Calculations on Ru$_{2}$Ge$_{3}$ (No. 116) with DFT-PBE yield a calculated band gap of 0.32 eV. Measurements on it find a band gap of 0.34 eV (tetragonal (high-temperature), high-temperature phase, from resistivity, resistivity vs temperature). Calculations on Sb3AsSe3 (R3m) (+1.2% uniaxial strain along [1-100]) with r2SCAN+rVV10 (remark: doubtful) yield a reciprocal of the direction-averaged inverse hole effective mass of 0.958 m_e. With optB86b-vdW+U, we obtain for Fe2OSe (Cmmm) (+1% biaxial strain in the (001) plane) a largest local magnetic moment (spin contribution) of 3.498 μ_B. With DFT (r2SCAN), we obtain for GeBiInS$_{4}$ (No. 119) (pressurized to 2 GPa) a DOS within ~0.2 eV of E$_{F}$ of 0.060 states/eV per atom. With DFT-PBEsol, we obtain for Ti4W3IrSi8 (Pm) (at 4 GPa) a DOS within ~0.4 eV of E$_{F}$ of 0.617 states/eV per atom. With optB88-vdW, we obtain for CoAg (No. 156) ((0001) in-plane biaxial strain of -1%) a magnetization M of 0.81 μB per atom. With DFT-PBE, we obtain for Pt$_{2}$Si$_{3}$ (No. 194) ((0001) in-plane biaxial strain of +2.4%) a frequency of the lowest Γ-point optical mode (negative values denote imaginary frequencies) of -34.36 cm^-1. Calculations on SnGe (No. 186) (pressurized to 0.5 GPa) with DFT-PBEsol yield a cell volume per atom of 28.2 Å³ per atom. With DFT-PBE, we obtain for PbHgSeTe (R3m) a frequency of the lowest Γ-point optical mode (negative values denote imaginary frequencies) of 17.54 cm^-1. Calculations on TiTaN2 (P-6m2) with MACE-MPA-0 (machine-learned potential) yield a formation energy from the elements of -1.44 eV/atom. Calculations on CsCl-type caesium auride with DFT-PBE yield an electron effective mass m* of 0.27 m_e. With PET-MAD-S 1.6 (machine-learned potential), we obtain for rutile SnO2 (P42/mnm) a cell volume per atom of 12.1 Å³ per atom. As measured, it has a volume of 11.91 Å³/atom (diffraction). With PET-OMat-S (machine-learned potential), we obtain for Mn$_{3}$CoSi$_{4}$ (No. 146) (uniaxial strain ∥ [0001]: -1%) an energy difference ΔE with respect to the unstrained lattice of 1.207 meV per atom and a stress along the uniaxial loading direction (positive for tension) of -3.345 GPa. Calculations on NbTiSiGe (Pm) (on the lattice of ZrTiSiGe) with DFT (LDA) yield an average nearest-neighbor distance of 2.565 Å and an average distance from the Nb site to its 7 nearest neighbors of 2.706 Å. With EAM (force field), we obtain for TiW (No. 65) ((001) in-plane biaxial strain of -3%) a frequency of the lowest Γ-point optical mode (negative values denote imaginary frequencies) of 102.8 cm^-1. With DFT (LDA), we obtain for Sr2NbPbO6 (P4/mmm) a DOS within ~0.2 eV of E$_{F}$ of 0.084 states/eV per atom. With rVV10, we obtain for VSnS$_{4}$ (No. 156) a magnetization M of 0.17 μB per atom. Calculations on InAlPSb (No. 25) with DFT (r2SCAN) (remark: doubtful: it includes the strain energy of another functional's geometry) yield a formation energy from the elements of -0.34 eV/atom. With PET-MAD-S 1.6 (machine-learned potential), we obtain for AlIn2GaAs2P2 (Pmm2) a formation energy from the elements of -0.45 eV/atom. Calculations on GeWO$_{5}$ (No. 107) with DFT-PBEsol yield an electron effective mass m* of 1.10 m_e. Calculations on MgHg3O4 (Amm2) with MACE-MPA-0 (machine-learned potential) yield a cell volume per atom of 17.4 Å³ per atom. With DFT-PBEsol, we obtain for ZrWSi$_{4}$ (No. 12) a DOS within ~0.2 eV of E$_{F}$ of 0.312 states/eV per atom. With SevenNet-l3i5 (machine-learned potential), we obtain for RuCo$_{3}$NiSi$_{10}$ (No. 44) (ε$_{biax}$ = +3% in the (001) plane, all other strains zero) (remark: doubtful: it relaxed to a cell whose proportions differ from the given one's by over 8%) an energy difference ΔE with respect to the unstrained lattice of 24.24 meV per atom and an average in-plane stress (tensile positive) of 9.058 GPa. With DFT-PBE, we obtain for lead zirconate titanate 50/50 (No. 99) (pressurized to 2.5 GPa) (remark: doubtful: it includes the strain energy of another functional's geometry) a H − H(P4/mmm) of -30.48 meV per atom.